DFT results

We ran HSE12s+SOC on MgTa2O6 in C2/m (remark: doubtful: the cells may differ in a second way, such as a distortion that only some of them made, so their differences needn't come from the stated change) and found that its calculated min. direct gap is 6.482 eV. As measured, MgTa2O6 (P42/mnm) has a band gap of 4.28 eV (absorption edge in optical transmission). When tetragonal La₂Zr₂O₅Te₂ in I4/mmm (at 9 GPa) is calculated with HSE06 hybrid DFT, the calculated min. direct gap is 1.405 eV.